Simulation summary

1. Fe2CoSn (F-43m): HSE net magnetic moment μ 1.89 μB/atom
2. tetragonal GaAlMn₂LaGe (P4mm): DFT-LDA net magnetic moment μ 0.19 μB/atom
3. trigonal CuAcSeO₆ (P312): HSE (remark: doubtful: two programs disagree under PBEsol) net magnetic moment μ 0.22 μB/atom
4. CoNi5 (P4/mmm): HSEsol net magnetic moment μ 1.01 μB/atom
5. rhombohedral CuAgF₆ (R3̄), +1.2% biaxial strain in the (11-20) plane: r²SCAN+D4 net magnetic moment μ 0.00 μB/atom
6. hexagonal VNbZrN₃ (P6₃22): HISS net magnetic moment μ 0.14 μB/atom
7. Co3Pt6NiPd2 (P-1): GGA-PBEsol net magnetic moment μ 0.75 μB/atom
8. cubic Cr₄MnNiSe₈ (F4̄3m): HSE (remark: doubtful) net magnetic moment μ 1.07 μB/atom
9. Ni3N (P-6m2), on the lattice of Mn3N: PBEsol+SOC net magnetic moment μ 0.13 μB/atom
10. tetragonal V₂LaBaO₅ (P4/mmm): r²SCAN net magnetic moment μ 0.49 μB/atom
11. cubic Mn₂VNb (Fm3̄m), on the lattice of NbVMo2: DFT-LDA (remark: doubtful) net magnetic moment μ 0.00 μB/atom
12. monoclinic VHfSe₂Te₂ (P2/m), on the lattice of HfZrSe2Te2: LAK net magnetic moment μ 0.20 μB/atom
13. TaWV2S8 (Pmm2), +2.4% biaxial strain in the (010) plane, other dimensions held: HSEsol net magnetic moment μ 0.25 μB/atom
14. cubic InMn₄Nb (F4̄3m): DFT-LDA net magnetic moment μ 0.36 μB/atom
15. Ti2Nb3N5 (P-6m2): r²SCAN net magnetic moment μ 0.18 μB/atom
16. B35 FeGe: WC net magnetic moment μ 0.69 μB/atom [experimental value: FeGe (B20, P213): saturation moment per atom 0.5 μB (bulk, field-saturated helimagnet)]
17. tetragonal Pd₃Co (P4/mmm), -1% biaxial strain in the (001) plane: GGA-PBEsol net magnetic moment μ 0.70 μB/atom [experimental value: unstrained Pd3Co (phase not stated): saturation moment per atom 0.85 μB (extrapolated to 0 K and infinite field, magnetic induction)]
18. cubic AlRuBa₂O₆ (Fm3̄m), +4.5% shear strain between [110] and [001]: r²SCAN+D3(BJ)-ATM (remark: not the ground state) net magnetic moment μ 0.30 μB/atom
19. hexagonal CoTlCl₃ (P6₃/mmc), -2.4% biaxial strain in the (10-10) plane: r²SCAN net magnetic moment μ 0.60 μB/atom
20. rhombohedral AuCo₃Ca₂ (R3̄m), +2% biaxial strain in the (10-10) plane: DFT-LDA net magnetic moment μ 0.63 μB/atom
21. rhombohedral NiYO₃ (R3̄c), on the lattice of LaNiO3: HSE net magnetic moment μ 0.20 μB/atom
22. trigonal MnPbCs₂Br₆ (P3̄m1): r²SCAN net magnetic moment μ 0.50 μB/atom
23. Mn2FeSn (F-43m): DFT-LDA (remark: doubtful) net magnetic moment μ 0.52 μB/atom [experimental value: Mn2FeSn (alloy, P63/mmc): saturation moment per atom 1.045 μB (5 K, neutron powder diffraction)]
24. tetragonal HgNi₂FeN (P4/mmm), on the lattice of FeNi2ZnN: LDA (VWN) net magnetic moment μ 0.35 μB/atom